DFT results

r2SCAN+D3(BJ)-ATM gives monoclinic Sr6Ag3AlSn2 (space group C2) a V/N of 32.6 Å³ per atom. r2SCAN meta-GGA gives orthorhombic Ca2MoCuN2 (space group Pmmm) a spin polarisation in the vicinity of the Fermi level of -54.57 %, a Drude plasma energy ħω_p averaged over directions of 3.935 eV and a bulk resistivity × MFP, directional mean of 16.97 10⁻¹⁶ Ω m². DFT (PBEsol) predicts that Fr2CuAgO4 (space group Amm2) has a G_VRH of 10.81 GPa, an E_Hill of 29.04 GPa, a highest Gamma-point phonon wavenumber of the calculated cell of 621.5 1/cm, a mixing enthalpy with respect to Cmcm FrCuO2 and Cmcm FrAgO2 of 7.276 meV/atom, a Poisson's ratio νH in the Hill approximation of 0.344 and a longitudinal wave speed cL in a polycrystal of 2.752 km s⁻¹. r2SCAN+SOC gives hexagonal HfPdGa (space group P-6m2) a heat of formation of -0.70 eV atom⁻¹. PET-OMat-S (machine-learned potential) gives Cu2HgSnS4 (space group I-42m) (+2% uniaxial strain along [110], other dimensions held) a strain energy of 2.716 meV/atom and a σ_uniaxial (tensile > 0) of 1.969 GPa. r2SCAN meta-GGA gives monoclinic WAlO4 (space group C2/m) a G_VRH of 154.1 GPa, an E_Hill of 387.9 GPa, a Poisson's ratio νH in the Hill approximation of 0.259, a longitudinal wave speed cL in a polycrystal of 7.864 km s⁻¹ and a transverse elastic wave velocity in the polycrystal of 4.486 km s⁻¹. DFT-LDA predicts that tetragonal LiBiTi2O6 (space group P4mm) (remark: doubtful: it relaxed to a cell whose proportions differ from the given one's by over 8%) has a calculated smallest direct gap of 2.615 eV. PBEsol+DMFT predicts that C54-TiSi2 has a largest screened d-shell local moment in the paramagnetic phase of 0.075 μ_B, a max. d-shell μ_inst of 1.639 μ_B and a quasiparticle mass enhancement of 1.093. vdW-DF-C09 predicts that cubic SrZn3O4 (space group Pm-3m) has a heat of formation of -1.69 eV atom⁻¹. optB88-vdW predicts that rhombohedral Al6GaP3As4 (space group R3m) has a calculated smallest direct gap of 1.703 eV. HSE06 hybrid DFT predicts that LuScTa2O8 (space group P2) (remark: doubtful: it includes the strain energy of another functional's geometry) has a mixing enthalpy with respect to P2/c ScTaO4 and P2/c LuTaO4 of 6.955 meV/atom. HSE12 predicts that tetragonal Y3Sc2GaN6 (space group P4/mmm) has a calculated band-gap energy of 1.52 eV. PET-OMAD-S (machine-learned potential) gives hexagonal Ti2HfC (space group P6_3/mmc) (remark: without LO-TO splitting) a highest-frequency Γ mode without LO–TO splitting of 636 1/cm. r2SCAN meta-GGA predicts that wurtzite AlAs (space group P63mc) has a unit-cell edge length a of 4.005 Å, a unit-cell parameter c of 6.589 Å, a D_calc of 3.697 g/cc, a mean nearest-neighbour (NN) spacing of 2.456 Å and a mean interatomic distance between arsenic and its 4 nearest neighbouring atoms of 2.459 Å. In experiments on AlAs (phase not stated), the density is 3760 kg/m³ (4 K). r2SCAN+rVV10 predicts that hexagonal Ni2Ge (space group P6_3/mmc) (-0.5% isotropic strain within the (11-20) plane) has a calculated band-gap energy of 0.00 eV. HISS+SOC predicts that Hg3NCl3 (space group Pm) has a V/N of 24.9 Å³ per atom. PET-OMat-S (machine-learned potential) predicts that Zr3Si3N8 (space group R-3m) has a transverse elastic wave velocity in the polycrystal of 3.465 km s⁻¹ and a Debye temperature from elastic constants of 521.0 K. DFT-LDA predicts that MgTiCu4 (space group F-43m) has a heat of formation of -0.08 eV atom⁻¹. HSE06 hybrid DFT predicts that wurtzite ZnO (space group P63mc) has a V/N of 11.9 Å³ per atom. As measured, it has a volume of 11.90 Å³/atom (293 K, diffraction). SG4 gives monoclinic Ag6Ga (space group C2/m) a V/N of 16.5 Å³ per atom. DFT (PBEsol) predicts that monoclinic InAlBP3 (space group Cm) has a calculated smallest direct gap of 0.600 eV. HSE06 hybrid DFT gives MgZnGeS4 (space group I-4) (+2.4% uniaxial strain along [110]) a calculated band-gap energy of 3.43 eV. DFT (PBEsol) predicts that hexagonal CdZnSe2 (space group P6_3mc) has a lowest ω_opt(Γ) (< 0 if imaginary) of 30.54 1/cm, a lattice thermal conductivity (κxx + κyy + κzz)/3 at 300 K of 5.171 W/mK, a lattice contribution to the thermal conductivity normal to the c axis at 300 K of 5.402 W/mK and a mean phonon thermal conductivity κph at 300 K, excluding phonon-isotope scattering of 5.287 W/mK. HSE12s gives monoclinic Ta5Cu (space group C2/m) an electronic DOS in a window of about ±0.2 eV centered on the Fermi energy of 0.704 states/eV per atom.